{"formula": "dolerophanite (Cu₂O(SO₄))", "xc": "PBE", "maximum atomic magnetic moment μ_max [Bohr magnetons]": 0.50, "μ0M [T]": 0.00, "lab value": "ordered moment = 0.86 μB (monoclinic dolerophanite, for Cu, 1.5 K, neutron powder diffraction); CuS0.5O2.5 (alloy, C2/m): saturation moment per atom = 0.0575 μB (along b, 1.5 K, neutron diffraction)"}
{"formula": "Heusler Ni₂MnSb", "xc": "PBEsol", "remark": "the magnetic order is undecided", "maximum atomic magnetic moment μ_max [Bohr magnetons]": 3.43, "μ0M [T]": 0.85, "magnitude of the spin polarisation P at the Fermi energy [%]": 8, "energy of the lowest non-ferromagnetic order relative to the ferromagnetic state [meV per magnetic atom]": 3, "lab value": "saturation moment per atom = 0.925 μB (low-temperature magnetization)"}